DFT results

## ScIrSi3 (I4mm), on the lattice of LaIrSi3
PBEsol results
density of states within about 0.2 eV of the Fermi level: 0.314 states/eV per atom
Drude plasma energy (mean over directions): 3.525 eV
Drude plasma energy (in the basal plane): 3.520 eV
Drude plasma energy (along c): 3.536 eV
resistivity times mean free path, ρλ (mean over directions): 22.28 10⁻¹⁶ Ω m²
resistivity times mean free path, ρλ (in the basal plane): 23.83 10⁻¹⁶ Ω m²

## Cu<sub>3</sub>CsO<sub>2</sub> (P-3m1, No. 164)
GW (G0W0 from PBEsol) results
calculated smallest direct gap: 2.464 eV

## Sc (R-3m, No. 166)
PBEsol results
volume: 23.6 Å³ per atom
observed: Sc (P63/mmc): volume 24.97 Å³/atom (diffraction)

## Sn3S5Se (P3m1), at 0.5 GPa
PBE+D3(BJ) results
lattice constant a: 3.689 Å
lattice constant c: 17.28 Å
density: 4.855 g/cm³
mean distance to the nearest neighbour: 2.598 Å
shortest distance from Sn to its first shell of neighbours: 2.585 Å
longest distance from Sn to its first shell of neighbours: 2.684 Å

## Ba3SnTi2O9 (P4/mmm), at 15 GPa
PET-MAD-S 1.6 (machine-learned potential) results
volume: 12.2 Å³ per atom

## TaV2C3 (P-6m2)
PBE results
remark: doubtful: it includes the strain energy of another functional's geometry
formation energy: -0.36 eV per atom

## Rh2O3(II)-type Ga<sub>2</sub>O<sub>3</sub>, under biaxial strain of +2.4% in the (001) plane
PBEsol results
remark: doubtful
hole mass (harmonic mean over directions): 1.407 m_e

## YGaAl₂N₄ (No. 6), keeping the InGaAl₂N₄ lattice
BLYP results
electron effective mass: 0.27 electron masses

## TaTi<sub>2</sub>HfO<sub>8</sub> (Pmmm, No. 47)
revTPSS results
magnetic moment: 0.06 μB per atom

## Ni<sub>2</sub>FeMn (Imm2, No. 44), under biaxial strain of +0.5% in the (100) plane
PBEsol results
lattice constant a: 3.469 Å
lattice constant b: 3.505 Å
lattice constant c: 7.030 Å
density: 8.865 g/cm³
mean distance to the nearest neighbour: 2.454 Å
shortest distance from Mn to its first shell of neighbours: 2.442 Å

## Cs4Mn3HgF12 (R-3m)
r2SCAN results
largest spin moment on one atom: 4.590 μB

## PtTe (R-3m, No. 166)
LDA results
density of states within about 0.2 eV of the Fermi level: 0.494 states/eV per atom
mean Fermi velocity: 7.638 10⁵ m/s